We ran PET-OMat-S (machine-learned potential) on In₂GaAs₃ [P3m1, trigonal] (P3m1 order with 17% unlike pairs) and found that its average volume per atom is 27.7 Å3/atom.
We ran TPSS on HfTaB2 [P4/mmm] and found that its average volume per atom is 12.9 Å3/atom.
We ran PBE on W₃Mo₅N₈ [P3m1, trigonal] (+2% biaxial strain in the (0001) plane) and found that its average volume per atom is 10.5 Å3/atom.
When KLaTi2O6 [Amm2] is calculated with PET-OMAD-S (machine-learned potential), the average volume per atom is 12.0 Å3/atom.
When MoSSe [P3m1] (+3% biaxial strain in the (0001) plane) is calculated with PBE+D3(BJ), the average volume per atom is 19.3 Å3/atom.
When cesium scandium double molybdate (CsScMo₂O₈) [P3̄m1, trigonal] (-0.5% uniaxial strain along [1-100]) is calculated with r2SCAN, the average volume per atom is 19.8 Å3/atom.
When marcasite-type chromium diantimonide is calculated with PET-OMat-S (machine-learned potential) (remark: doubtful: it relaxed to a cell whose proportions differ from the given one's by over 8%), the average volume per atom is 23.7 Å3/atom. Measurements on CrSb2 (Pnnm) find a volume of 22.59 Å³/atom (diffraction).
When BaSrVSnO₆ [P3m1, trigonal] is calculated with MACE-MPA-0 (machine-learned potential), the average volume per atom is 15.6 Å3/atom.
We ran PBE on GaAlAsBi [Pmm2, orthorhombic] and found that its average volume per atom is 28.2 Å3/atom.
We ran PBEsol on CuBiO₂ [P4mm, tetragonal] and found that its average volume per atom is 14.0 Å3/atom.
We ran PBEsol on rock-salt TaC [Fm-3m] and found that its average volume per atom is 11.0 Å3/atom. When it is measured, the volume is 11.04 Å³/atom (diffraction).
We ran PBEsol on rhombohedral barium titanium oxide [R3m, rhombohedral] and found that its average volume per atom is 12.8 Å3/atom. Experimentally, it has a volume of 12.84 Å³/atom (diffraction).
When Ti₃Co₃GeSi₂ [P6̄2m, hexagonal] (+1% uniaxial strain along [1-100]) is calculated with PBE, the average volume per atom is 13.3 Å3/atom.
We ran MACE-MPA-0 (machine-learned potential) on InGaSe₂ [I222, orthorhombic] (+1% uniaxial strain along [010]) and found that its average volume per atom is 26.9 Å3/atom.
When Al₂AsNO₈ [P222, orthorhombic] is calculated with PBE+D3(BJ), the average volume per atom is 14.4 Å3/atom.
We ran r2SCAN on TiTa₂NbO₈ [Immm, orthorhombic] and found that its average volume per atom is 11.5 Å3/atom.
When AlGa3Sb4 [P3m1] is calculated with PBE, the average volume per atom is 30.1 Å3/atom.
We ran CHGNet 0.3.0 (machine-learned potential) on Nb₆CP₅ [P2/m, monoclinic] and found that its average volume per atom is 15.7 Å3/atom.
When Cd6S2Se3Te [P3m1] is calculated with Stillinger-Weber (force field), the average volume per atom is 27.6 Å3/atom.
When La₂BiAlO₆ [P4/mmm, tetragonal] is calculated with PBEsol, the average volume per atom is 13.9 Å3/atom.
When TiHfO₄ [Cmmm, orthorhombic] (-0.8% biaxial strain in the (001) plane) is calculated with SevenNet-l3i5 (machine-learned potential), the average volume per atom is 11.6 Å3/atom.
We ran CHGNet 0.3.0 (machine-learned potential) on HfZrTi₂Ge₄Si₄ [C222, orthorhombic] (-1.5% uniaxial strain along [010]) and found that its average volume per atom is 16.5 Å3/atom.
When InGa₂AlO₆ [R3, rhombohedral] (-0.75% biaxial strain in the (0001) plane) is calculated with PBE, the average volume per atom is 10.3 Å3/atom.
When AuNi₂Sn [Fm3̄m, cubic] is calculated with PBE, the average volume per atom is 14.9 Å3/atom.
We ran MACE-MPA-0 (machine-learned potential) on SnSiO₄ [Cmmm, orthorhombic] (-1.5% biaxial strain in the (010) plane) and found that its average volume per atom is 9.9 Å3/atom.
We ran MACE-MPA-0 (machine-learned potential) on WP [P-6m2] and found that its average volume per atom is 14.4 Å3/atom. When WP (Pnma) is measured, the volume is 14.39 Å³/atom (diffraction).
We ran rigid-ion Morse (force field) on MgZnO₂ [P3m1, trigonal] and found that its average volume per atom is 11.8 Å3/atom.
When Zr₂CoAg [Amm2, orthorhombic] (-1.5% biaxial strain in the (010) plane) is calculated with PET-OMat-S (machine-learned potential), the average volume per atom is 18.5 Å3/atom.
When Al₃Nb₃N₈ [Pm, monoclinic] is calculated with PET-OMat-S+D3(BJ) (machine-learned potential), the average volume per atom is 13.5 Å3/atom.
We ran LDA on ZrHf₄Nb₃N₈ [R3m, rhombohedral] (at 10 GPa) and found that its average volume per atom is 10.6 Å3/atom.
When bismuth(III) telluride (Bi₂Te₃) [R3̄m, rhombohedral] is calculated with PBE+D3(BJ), the average volume per atom is 33.6 Å3/atom. When Bi2Te3 (R-3m) is measured, the volume is 33.95 Å³/atom (diffraction).
We ran PET-OMat-S (machine-learned potential) on ZrTi₅N₆ [C2/m, monoclinic] (-1.2% uniaxial strain along [100]) and found that its average volume per atom is 10.0 Å3/atom.